Experiment gives C (phase not stated) at ambient pressure a density of 3.5 g/cm³ (293 K, higher of two allotrope values). Experiment gives C (rhombohedral graphite, R-3m) at ambient pressure a = 2.456, c = 10.044 Å. With r2SCAN+rVV10, we obtain for rhombohedral graphite (C) (R-3m, #166) (under 1 GPa) a lattice parameter a of 2.455 Å, a lattice constant c of 9.749 Å, a density ρ of 2.351 g/cm³, an average nearest-neighbor distance of 1.418 Å, a smallest first-neighbour distance of carbon of 1.418 Å and a maximum distance from C to its first-shell neighbors of 1.418 Å. Calculations on orthorhombic In3SbTe2 (Immm, #71) (under 1.5 GPa) with vdW-DF2 yield a volume of 33.0 Å³ per atom. Calculations on Mg2C3 (Pnnm) with GGA-PBEsol yield a low-frequency dielectric constant of 10.8. Calculations on monoclinic Cu2Ga4As2SeS3 (C2, #5) with GGA-PBEsol yield an aggregate shear-wave velocity VS of 2.717 km s⁻¹ and a θD from elastic constants of 331.2 K. With r2SCAN+SOC, we obtain for tetragonal Cs2MgPbS4 (I-42m, #121) a volume of 30.8 Å³ per atom. With GGA-PBEsol, we obtain for monoclinic Cs3Ag2AuCl6 (C2/m, #12) a mean Cs-site bond distance (CN = 6) of 3.448 Å. With HSE, we obtain for orthorhombic Hf3Pb (Cmcm, #63) (remark: without LO-TO splitting) a top zone-centre optical mode of 144 cm^-1. Calculations on cassiterite (SnO2) (under 4.5 GPa) with MACE-MPA-0 (machine-learned potential) yield a minimum optical phonon frequency ω_min at the Γ point (imaginary modes negative) of 92.10 cm^-1. With MS1, we obtain for cubic TiRu2 (Fd-3m, #227) a volume of 15.1 Å³ per atom. Calculations on hexagonal RuAl4 (P-6m2, #187) (at the lattice parameters of AgAl4) with r²SCAN yield a density of states within about 0.2 eV of the Fermi energy of 0.463 states/eV per atom. Experimentally, Cu2HgSnTe4 (I-42m) has a thermal conductivity of 1.1 W/(m K) (295 K, less the electrons' part, lattice part). Calculations on stannite-type Cu2HgSnTe4 with r²SCAN (remark: doubtful) yield a mean phonon thermal conductivity κph at a temperature of 300 K of 2.503 W m-1 K-1 and a 300 K lattice thermal conductivity (LTC) transverse to the c axis of 2.705 W m-1 K-1. Calculations on D022 WNi3 with r²SCAN yield a ρλ along the c-axis of 25.77 10⁻¹⁶ Ω m². Calculations on elpasolite K2NaInF6 with PET-MAD-S 1.6 (machine-learned potential) yield a formation energy from the elements of -3.02 eV/atom. Calculations on MgYPt4 (F-43m) (on the lattice of MgYNi4) with GGA-PBEsol (remark: without LO-TO splitting) yield a top zone-centre optical mode of 415 cm^-1. With HLE17, we obtain for cubic MnFe2Ga (Fm-3m, #225) (remark: not the ground state) a magnetic moment per atom of 1.93 Bohr magnetons per atom. Calculations on RbAlC2O6 (R-3) with r2SCAN-L yield a volume of 12.1 Å³ per atom. Calculations on Ba2MgCu (R3m) with HISS yield a density of states within about 0.2 eV of the Fermi energy of 0.743 states/eV per atom and a mean Fermi speed of 4.347 10⁵ m/s. Calculations on monoclinic Cd3ZnHgSe3Te2 (Cm, #8) with r²SCAN yield an effective mass of electrons of 0.07 m_e. Calculations on tetragonal V2Ga (I4/mmm, #139) with GGA-PBEsol (remark: without LO-TO splitting) yield a top zone-centre optical mode of 269 cm^-1. Calculations on orthorhombic Ta3InC (Cmcm, #63) with r²SCAN yield a density of states within about 0.2 eV of the Fermi energy of 0.366 states/eV per atom. Calculations on Co5Al3 (Im-3m) with HSE yield a bulk modulus B of 76 GPa. Calculations on rhombohedral In2Ga3P3Bi2 (R3m, #160) with r2SCAN+SOC yield a volume of 26.9 Å³ per atom. With LDA, we obtain for YPtGe (P63mc) a volume of 18.8 Å³ per atom. Calculations on cubic HfAuZn2 (F-43m, #216) with HSE yield a density of states within about 0.2 eV of the Fermi energy of 0.291 states/eV per atom and a mean Fermi speed of 8.190 10⁵ m/s. With r²SCAN, we obtain for tetragonal Fe4CoGa (P4/mmm, #123) (remark: doubtful: two programs disagree under PBEsol) a lattice parameter a of 2.956 Å. Calculations on tetragonal LiRu2B2 (P4/mbm, #127) with GGA-PBEsol (remark: without LO-TO splitting) yield a top zone-centre optical mode of 743 cm^-1. With r²SCAN, we obtain for tetragonal Ca4SnAs (P4/mmm, #123) a lattice parameter a of 5.134 Å, a lattice constant c of 7.252 Å, a density ρ of 3.075 g/cm³ and an average nearest-neighbor distance of 3.116 Å. With HSE, we obtain for trigonal Pb2H2O2ClBr (P3m1, #156) a minimum optical phonon frequency ω_min at the Γ point (imaginary modes negative) of 28.76 cm^-1. Calculations on rhombohedral CrWF6 (R-3, #148) with MVS yield a magnetic moment per atom of 0.00 Bohr magnetons per atom. Calculations on tetragonal Ti2CuIn (P4/mmm, #123) with PET-OMat-S (machine-learned potential) yield a minimum optical phonon frequency ω_min at the Γ point (imaginary modes negative) of 103.1 cm^-1. With LDA, we obtain for FeCuS (P4/nmm) a density of states within about 0.2 eV of the Fermi energy of 0.403 states/eV per atom. Calculations on trigonal InGa5Sb3As3 (P3m1, #156) with HSE (remark: doubtful: it includes the strain energy of another functional's geometry) yield a formation energy from the elements of -0.30 eV/atom.